First-principles data

[PBEsol] NbIr (P4/mmm, tetragonal): V/N = 16 Å³/atom; vs experiment: volume = 15.66 Å³/atom (diffraction)
[PW91] HfSnO₄ (P2₁/c, monoclinic): V/N = 13 Å³/atom
[PBE] Nb (Fm-3m): V/N = 19 Å³/atom; vs experiment: Nb (Im-3m): volume = 18.56 Å³/atom (diffraction)
[PBE] manganese monotelluride (MnTe) (Fm3̄m, cubic), +1.5% biaxial strain in the (111) plane (remark: not the ground state): V/N = 25 Å³/atom; vs experiment: unstrained MnTe (P63/mmc): volume = 25.08 Å³/atom (diffraction)
[PBEsol] SnSi₃C₂Ge₂ (Cm, monoclinic), +1% uniaxial strain along [001]: V/N = 17 Å³/atom
[AM05] rock-salt scandium(III) nitride, -1.2% uniaxial strain along [110]: V/N = 11 Å³/atom; vs experiment: unstrained ScN (Fm-3m): volume = 10.94 Å³/atom (diffraction)
[PBEsol] cubic perovskite strontium hafnium oxide: V/N = 14 Å³/atom
[BLYP] cubic hafnium(IV) oxide: V/N = 11 Å³/atom; vs experiment: volume = 11.15 Å³/atom (diffraction)
[CHGNet 0.3.0 (machine-learned potential)] AlB2-type titanium diboride (P6/mmm, hexagonal): V/N = 9 Å³/atom; vs experiment: volume = 8.59 Å³/atom (diffraction)
[PET-OMat-S (machine-learned potential)] Ni₆GeSi (P4/mmm, tetragonal), -1% uniaxial strain along [001]: V/N = 11 Å³/atom
[PET-OMAD-S (machine-learned potential)] Re₂Al (I4/mmm, tetragonal): V/N = 14 Å³/atom
[r²SCAN] Nb₈C₅ (R3̄m, rhombohedral): V/N = 13 Å³/atom
[rigid-ion Morse (force field)] Sn₃GeO₈ (C2/m, monoclinic), +3% biaxial strain in the (001) plane: V/N = 12 Å³/atom
[PBEsol] WTiRu2O8 (P2/m), -0.75% uniaxial strain along [001]: V/N = 11 Å³/atom
[r²SCAN] Nb₃ZrN₄ (Pm3̄m, cubic): V/N = 11 Å³/atom
[r²SCAN] cubic perovskite barium zirconium oxide: V/N = 15 Å³/atom; vs experiment: volume = 14.73 Å³/atom (diffraction)